Calculated properties

Calculations on tetragonal NaMg2NiH5 [I4/mcm] with r2SCAN meta-GGA yield a calculated smallest direct band-gap energy Eg,dir of 1.34 eV.
With HSEsol, we obtain for vacancy-ordered double perovskite Rb2PtBr6 [Fm-3m] a formation energy from the elements of -1.16 eV/atom.
With r2SCAN+U, we obtain for MnB2O4 [Ama2] a ρ of 3.97 g cm⁻³ and an energy relative to the most stable decomposition products of 32 meV/atom.
Calculations on rhombohedral EuSi(BO3)2 [R-3] with r2SCAN meta-GGA yield a ρ of 4.86 g cm⁻³, an energy relative to the most stable decomposition products of 83 meV/atom and a crystal binding energy relative to isolated atoms of 6.48 eV/atom.
With r2SCAN meta-GGA, we obtain for tetragonal TiVH [P4/nmm] a formation energy from the elements of -0.23 eV/atom.
Calculations on monoclinic Tl4Ca3O9 [C2/m] with r2SCAN meta-GGA yield a magnetic moment of 0.00 Bohr magnetons per atom.
Calculations on FeSi-type OsSi [P213] with HSE06 hybrid DFT yield a calculated energy gap of 1.13 eV. In experiments on it, the band gap is 0.34 eV (cubic).
Calculations on Y2Ir3Ga3 [Im-3m] (no spin) with r2SCAN meta-GGA yield a ρ of 10.36 g cm⁻³, a crystal binding energy relative to isolated atoms of 5.48 eV/atom and a density of states at the Fermi energy of 0.50 per eV per atom.
With the RPA on formation and cohesion (on PBEsol's orbitals), we obtain for orthorhombic MoNi6Zn [Pmm2] a RPA-calculated E_form of -0.08 eV/atom.
Calculations on rhombohedral LiCoPdF6 [R3] with r2SCAN meta-GGA yield a volume of 12.1 Å^3/atom.
With r2SCAN+rVV10, we obtain for orthorhombic KSi2N3 [Imm2] a ρ of 3.42 g cm⁻³, an energy relative to the most stable decomposition products of 49 meV/atom and a crystal binding energy relative to isolated atoms of 5.31 eV/atom.
Calculations on tetragonal Cu2CdCl4 [I-4] with r2SCAN+rVV10 yield a formation energy from the elements of -0.90 eV/atom.
Calculations on cubic SrInTa2O6 [Fm-3m] with r2SCAN meta-GGA yield a magnetic moment of 0.00 Bohr magnetons per atom.
Calculations on chalcopyrite ZnSiP2 [I-42d] with HSE06 hybrid DFT yield a volume of 19.1 Å^3/atom.
Calculations on NaAuO [I4/mmm] with GGA-PBE yield a formation energy from the elements of -0.84 eV/atom.
Calculations on orthorhombic Sr4MnRuO8 [Cmmm] with r2SCAN+U yield a calculated energy gap of 0.33 eV.
Calculations on BaAg2SnSe4 [I222] with HSE06 hybrid DFT yield a calculated smallest direct band-gap energy Eg,dir of 1.13 eV.
Calculations on rhombohedral RbVTe2 [R-3m] with GGA-PBE yield a volume of 31.4 Å^3/atom.
Calculations on orthorhombic LaScO3 [Pnma] with r2SCANh yield a magnetic moment of 0.00 Bohr magnetons per atom.
Calculations on hexagonal Hf5BAs3 [P63/mcm] with r2SCAN+rVV10 yield a volume of 16.7 Å^3/atom.
With PBEsol+DMFT at 600 K, paramagnetic, we obtain for monoclinic Li2NiAlO4 [P2/c] (double counting: following, kelvin: 600) a paramagnetic bandgap Eg calculated with DMFT of 0.3 eV, a max. long-lived local moment mz (DMFT, PM phase) of 1.0 Bohr magnetons and a maximum instantaneous local moment along a single axis (DMFT) of 1.34 Bohr magnetons.
Calculations on LiSnF3 [R3m] (compare: mixture) with PBEsol against the same mixture yield a PBEsol energy relative to the mixture of competing phases of 9 meV/atom.
Calculations on monoclinic CsSbBSe3 [C2/m] with r2SCAN+rVV10 yield a magnetic moment of 0.00 Bohr magnetons per atom.
With r2SCAN meta-GGA, we obtain for trigonal Cs2CeCl6 [P-3m1] a volume of 33.3 Å^3/atom. Measurements on it find a volume of 32.48 Å³/atom (diffraction).